First-principles data

ZrN (Fm-3m) (on the lattice of InN) was studied in DFT (PBE), where its average nearest-neighbor distance equals 2.350 Å and its mean bond length between the Zr site and its 6 nearest neighbours equals 2.350 Å.
AlAs (+2.4% strain applied along the [001] axis) was studied in DFT-LDA (remark: without LO-TO splitting), where its maximum zone-center phonon frequency (no LO-TO splitting) equals 358 1/cm. Experiment gives unstrained AlAs (zinc blende, F-43m) a highest zone-centre phonon of 363 cm⁻¹ (Raman).
LaYSb$_2$Te$_2$ (No. 99) was studied in MACE-MPA-0 (machine-learned potential), where its E$_{form}$ equals -1.2 eV atom⁻¹.
Within GFN1-xTB (tight binding), In$_3$TlPAs$_3$ (No. 38) is found to have a volume of 28 Å^3/atom.
ordered MoS$_{0.75}$Se$_{0.75}$Te$_{0.5}$ (No. 6) (-2% isotropic strain within the (001) plane) was studied in PBE+D3(BJ), where its strain energy equals 11.61 meV/atom and its average of the two in-plane principal stresses (tension taken as positive) equals -4.705 GPa.
ordered NbWS$_{3.5}$Se$_{0.5}$ (No. 156) (+3% axial strain along [1$\bar{1}$00] at fixed cross-section) was studied in GFN1-xTB (tight binding), where its DOS within ~0.4 eV of E$_F$ equals 0.527 states/eV per atom, its strain energy equals 6.731 meV/atom and its uniaxial stress (+ tensile, − compressive) equals 4.048 GPa.
MgTiO3 (P4mm) was studied in DFT (PBEsol) (remark: doubtful: it includes the strain energy of another functional's geometry), where its E$_{form}$ equals -2.8 eV atom⁻¹. In experiments on MgTiO3 (R-3), the formation enthalpy is -1570 kJ/mol, or -3.26 eV/atom (298 K, Kubaschewski's thermochemical tables).
Within DFT (PBEsol), LiInSe2 (Pna21) (-1% biaxial strain in the (010) plane) is found to have a CBM effective mass of 0.21 m0.
β-Y$_2$Si$_2$O$_7$ (No. 12) was studied in r2SCAN+rVV10, where its polycrystalline shear wave velocity equals 3.901 km s⁻¹ and its Debye temperature from elastic constants equals 554.0 K.
Within DFT (PBE), EuGeN2 (P3m1) is found to have a volume of 16 Å^3/atom.
zinc-blende GaP (F-43m) (+2% uniaxial strain along [110]) was studied in r2SCAN meta-GGA (remark: without LO-TO splitting), where its maximum zone-center phonon frequency (no LO-TO splitting) equals 362 1/cm. Experiment gives unstrained GaP (zincblende, F-43m) a highest zone-centre phonon of 365 cm⁻¹ (quoted experimental phonon frequency).
Within DFT-LDA, Al (Fm-3m) is found to have an elastic stiffness c44 of 38.51 GPa, a Poisson's ratio ν$_H$ in the Hill approximation of 0.318, a longitudinal sound velocity v$_l$ (polycrystalline) of 6.795 km s⁻¹, a polycrystalline shear wave velocity of 3.508 km s⁻¹ and a Debye temperature from elastic constants of 466.0 K. Measurements on it find a C44 of 28.34 GPa (single crystal, 298 K), a Poisson's ratio of 0.35 (293 K), a longitudinal speed of sound of 6.42 km/s (polycrystal, 295 K), a transverse speed of sound of 3.04 km/s (approximate) and a Debye temperature of 398 K (representative value).